First-principles data

La₆Au₂C [P2₁/c] | r²SCAN | theoretical energy band gap: 0.00 eV
indium metaphosphate [Cc] | HSE | theoretical energy band gap: 6.67 eV [lab value: InP3O9 (phase not stated): band gap 5.6 eV]
Mg₈Cd₁₆Zn₇CrSe₃₂ [C2] | HSE | theoretical energy band gap: 1.82 eV
antifluorite lithia | HSE | theoretical energy band gap: 6.64 eV [lab value: band gap 8.0 eV]
cesium dithionate [P6₃mc] | HSE | theoretical energy band gap: 7.05 eV
MnPtAsO₆ [P3̄1c] | HSE | theoretical energy band gap: 1.65 eV
CuHg12Cd11O24 [C2/m] | HSE | theoretical energy band gap: 1.94 eV
Ag₂HgSiTeSe₃ [P1] | r2SCAN+rVV10 | theoretical energy band gap: 1.10 eV